First-principles data

Crystal & Space group & Case & Theory & Remark & Result & experiment \\
\hline
MgCdSn2O6 & R3 & +1% biaxial strain in the (0001) plane & MACE-MPA-0 (machine-learned potential) & - & strain energy Es 2.436 meV/atom; average in-plane stress (σxx + σyy)/2 (tensile > 0) 3.094 GPa & - \\
orthorhombic Sn2Zn3Pt3 & Pmm2, No. 25 & - & PET-MAD-S 1.6 (machine-learned potential) & - & atomic volume 17 Å^3/atom & - \\
tetragonal Ta2O5 & I4/mmm, No. 139 & - & PBE & - & calculated density 5.443 g cm⁻³; ⟨dNN⟩ 1.922 Å; unit-cell parameter a 5.292 Å; c 9.628 Å; minimum distance from Ta to any other atom 1.899 Å & Ta2O5 (β, orthorhombic): density 8.18 g/cm³ \\
monoclinic SnGePb3 & Cm, No. 8 & - & MACE-MPA-0 (machine-learned potential) & - & compression modulus 30 GPa & - \\
rhombohedral BiLiO3 & R-3c, No. 167 & at 7.5 GPa & r²SCAN & - & theoretical smallest direct gap 1.395 eV & BiLiO3 (Pccn) at ambient pressure: optical gap 1.63 eV (diffuse reflectance) \\
orthorhombic AlIn3As4 & Pmm2, No. 25 & - & PBEsol & - & θD from the mean sound velocity 263.5 K & - \\
trigonal Mo2WTaN4 & P3m1, No. 156 & uniaxially strained by -1.5% along [0001] & PBEsol & - & electronic DOS in a window of about ±0.2 eV centered on the Fermi energy 0.345 states/eV per atom; strain energy Es 5.236 meV/atom; uniaxial tensile stress (negative in compression) -10.46 GPa & - \\
rock-salt ZrN & - & - & PBEsol & - & atomic volume 12 Å^3/atom & volume 11.99 Å³/atom (diffraction) \\
rhombohedral Ba2OS & R-3m, No. 166 & under biaxial strain of +2% in the (0001) plane, other dimensions fixed & PET-OMat-S (machine-learned potential) & - & strain energy Es 7.548 meV/atom; average in-plane stress (σxx + σyy)/2 (tensile > 0) 2.138 GPa & - \\
rhombohedral SnSi7 & R3, No. 146 & - & RPBE & - & atomic volume 20 Å^3/atom & - \\
rhombohedral NbTaAg2O6 & R3, No. 146 & - & SevenNet-0 (machine-learned potential) & without LO-TO splitting & highest phonon wavenumber at q = 0 (without LO–TO splitting) 889 cm⁻¹ & - \\
B3 AlP & - & - & r²SCAN & - & atomic volume 21 Å^3/atom & - \\